DFT results

compound, space group, method, remark, highest optical phonon frequency at Γ [1/cm], lab value
Ni5Al, Pmmn, SevenNet-0 (machine-learned potential), without LO-TO splitting, 324, -
WMo2S3Te3, Cm, PET-OMat-S+D3(BJ) (machine-learned potential), without LO-TO splitting, 415, -
IrCu8, I4/mmm, PET-OMAD-S (machine-learned potential), without LO-TO splitting, 239, -
AuSbTe, C2/c, PET-OMAD-S (machine-learned potential), doubtful: it relaxed to a cell whose proportions differ from the given one's by over 8%; without LO-TO splitting, 159, highest zone-centre phonon = 159 cm⁻¹ (micro-Raman)
CoPt3, I4/mmm, MEAM (force field), without LO-TO splitting, 202, -
Co2AgAl4, R-3m, MACE-MPA-0 (machine-learned potential), without LO-TO splitting, 299, -
MnRh5In4, P4/mmm, MACE-MPA-0 (machine-learned potential), without LO-TO splitting, 211, -
BaZn3Ga, I4mm, PBEsol, without LO-TO splitting, 175, -
Sn3Te2S2, C2/m, rev-vdW-DF2, without LO-TO splitting, 230, -
VCrMnSi, F-43m, PBEsol, without LO-TO splitting, 370, -
Cu2Ge3O8, C2/m, MACE-MPA-0 (machine-learned potential), not the ground state; without LO-TO splitting, 646, -
BaLaAu2Sn2, P-3m1, PBEsol, without LO-TO splitting, 156, -
La2NSeF, C2/m, PET-MAD-S 1.6 (machine-learned potential), without LO-TO splitting, 499, -
La2NiGa6, Fm-3m, SevenNet-0 (machine-learned potential), without LO-TO splitting, 218, -
YTaIr2Sb2, Pmn21, PET-OMAD-S+D3(BJ) (machine-learned potential), without LO-TO splitting, 235, -
Nb3SiN, Cmcm, PBEsol, without LO-TO splitting, 604, -
BaLaNi2As2, P-3m1, PBEsol, without LO-TO splitting, 242, -
Hf3CuC, Cmcm, PET-OMAD-S (machine-learned potential), without LO-TO splitting, 583, -
Ba3Pd2Cu2, C2/m, PBEsol, without LO-TO splitting, 171, -
Pt4Ni4Ga, I4/mmm, PET-OMat-S (machine-learned potential), without LO-TO splitting, 239, -
Pd6Ga8Al, R-3, PBEsol, without LO-TO splitting, 317, -
Zr3Mn3Ge2Si, P-62m, PBEsol, without LO-TO splitting, 408, -
W3Mo3Al2, R32, PBEsol, without LO-TO splitting, 354, -
Sr3AsBi, Pmmn, PBEsol, without LO-TO splitting, 162, -